Simulation summary

At the HISS level, SrCaAg(110) surface [C2/m] (4.0 Å thick film) shows a theoretical bandgap energy of 0.00 eV.
At the PBEsol level, Rb₃LuF₆ [C2/m] shows a theoretical bandgap energy of 5.29 eV.
According to HSE06, the (110) surface of WNi2 [Immm] (4.2 Å film) has a theoretical bandgap energy of 0.00 eV.
At the SCAN+rVV10 level, Hf₆PtSe₂(10-10) surface [P-62m] (19.2 Å thick film) shows a theoretical bandgap energy of 0.00 eV.
According to HSEsol, ordered In₀.₅Al₀.₅Se [C2/c] has a theoretical bandgap energy of 0.92 eV.
According to HSE06+D3, a sheet of TiS₂ [P6₃mc] (1 ML) has a theoretical bandgap energy of 0.75 eV. In experiments on TiS2 (P-3m1), the band gap is 1.0 eV (film, 1 layer, ARPES).
According to HSE06, Cs₂PtHgBr₆(100) surface [I4/mmm] (15.6 Å thick film) has a theoretical bandgap energy of 2.11 eV.
According to HSE06, In₂GaNSb₂(11-20) surface [P3m1] (8.2 Å thick film) has a theoretical bandgap energy of 0.55 eV.
According to HSE06, KAu₃Sn₃(100) surface [Pmmn] (9.3 Å thick film) has a theoretical bandgap energy of 0.00 eV.
At the PBEsol level, ZrNi₂Sn(10-10) surface [P6₃/mmc] (11.0 Å thick film) shows a theoretical bandgap energy of 0.00 eV. When bulk ZrNi2Sn (Heusler, Fm-3m) is measured, the band gap is 0 eV (a metal, no gap).
According to PBEsol, Nb₃V [Fm-3m] has a theoretical bandgap energy of 0.00 eV.
According to HSE06, a (001) film of TaNb₁₁ (~15 Å thick, outermost Nb replaced by W) has a theoretical bandgap energy of 0.00 eV.